Calculated properties

1. Ti$_2$Se$_3$Te (space group P3m1, #156), under biaxial strain of -0.5% in the (0001) plane: DFT (LDA) Fermi-level density of states 0.474 states/eV per atom, strain energy 0.479 meV atom⁻¹, mean in-plane stress σ$_∥$ (positive = tensile) -0.577 GPa
2. Al5SbAs4 (space group R3m): GFN1-xTB (tight binding) (remark: without LO-TO splitting) highest-frequency Γ mode without LO–TO splitting 408 cm^-1
3. Zr$_2$TiN$_3$ (space group C2/m, #12), ordered, space group C2/m, 50% unlike pairs: DFT (PBE) D(E) averaged from about 0.4 eV below to about 0.4 eV above E$_F$ 0.394 states/eV per atom, E − E(C2/m order, 44% unlike pairs) 6.455 meV atom⁻¹
4. In$_2$GaAlO$_6$ (space group P$\bar{6}$m2, #187): vdW-DF-C09 V/N 12 Å³/atom
5. TiRuTe (space group F$\bar{4}$3m, #216), at the lattice parameters of TiFeTe: hybrid DFT (HSE06) calculated electronic band gap 1.7 eV
6. TiAlP$_2$ (space group P$\bar{4}$m2, #115): SevenNet-l3i5 (machine-learned potential) B$_0$ 91 GPa
7. PdNiGe (space group P3m1, #156), under biaxial strain of +0.8% in the (0001) plane: DFT (PBE) out-of-plane strain normal to (0001) -1.815 %
8. Bi$_2$FeAlO$_6$ (space group Fm$\bar{3}$m, #225): DFT (PBEsol) (remark: doubtful) total magnetic moment per atom 0.1 μ_B/atom
9. FeCo$_6$Pt$_7$ (space group P4/mmm, #123): EAM (force field) B$_0$ 232 GPa
10. GaAl$_2$PAs$_2$ (space group P3m1, #156), at a pressure of 0.5 GPa: DFT (PBEsol) static dielectric constant κ 12
11. TiSiN$_2$O (space group Cc, #9): PBE0 calculated minimum direct band gap 4.541 eV
12. CdZnSe$_2$ (space group R$\bar{3}$m, #166): DFT (PBE) V/N 21 Å³/atom
13. RhCu (space group Cm, #8): DFT (r2SCAN) calculated electronic band gap 0.0 eV
14. CuInW$_2$O$_8$ (space group C2/c, #15): PET-OMat-S (machine-learned potential) V/N 12 Å³/atom [measured: volume 11.68 Å³/atom (diffraction)]
15. GeSi$_3$ (space group P2/m, #10), -0.5% strain applied along the [100] axis: DFT (PBE) longest Si bond length in the first coordination shell 2.431 Å, average strain perpendicular to the loading direction 0.069 %
16. Na$_2$SrV$_4$O$_{12}$ (space group P4/nbm, #125): DFT (PBE) calculated minimum direct band gap 2.975 eV
17. CsCl-type LiAg, +2% strain applied along the [110] axis: vdW-DF-C09 V/N 15 Å³/atom [measured: unstrained LiAg (Pm-3m): volume 15.90 Å³/atom (diffraction)]
18. W$_3$Mo$_2$N$_5$ (space group Amm2, #38), +1.6% biaxial strain in (100), no Poisson relaxation: DFT (PBEsol) D(E) averaged from about 0.2 eV below to about 0.2 eV above E$_F$ 0.535 states/eV per atom, mean in-plane stress σ$_∥$ (positive = tensile) 12.91 GPa
19. RhNiAl$_2$ (space group P4/mmm, #123): DFT (PBE) D$_{calc}$ 6.962 g/cm^3, average distance from each atom to its closest neighbor 2.539 Å, cell length a 2.960 Å, c lattice constant 5.870 Å, average distance from the Ni site to its 8 nearest neighbors 2.522 Å
20. FeB-type TiSi, under biaxial strain of +0.75% in the (001) plane: DFT (r2SCAN) D(E) averaged from about 0.2 eV below to about 0.2 eV above E$_F$ 0.277 states/eV per atom, strain energy 1.461 meV atom⁻¹, mean in-plane stress σ$_∥$ (positive = tensile) 2.428 GPa
21. PdIn (space group Pm$\bar{3}$m, #221): DFT (PBE) V/N 18 Å³/atom
22. cubic PbHfO$_3$ (space group Pm$\bar{3}$m, #221), relaxed from Pmmm: DFT (PBE) formation enthalpy -2.6 eV atom⁻¹
23. In$_2$Ag$_3$Sn$_2$ (space group C2/m, #12): DFT (LDA) D(E) averaged from about 0.2 eV below to about 0.2 eV above E$_F$ 0.306 states/eV per atom
24. HfNbCrN$_3$ (space group P3m1, #156): SevenNet-l3i5 (machine-learned potential) formation enthalpy -1.0 eV atom⁻¹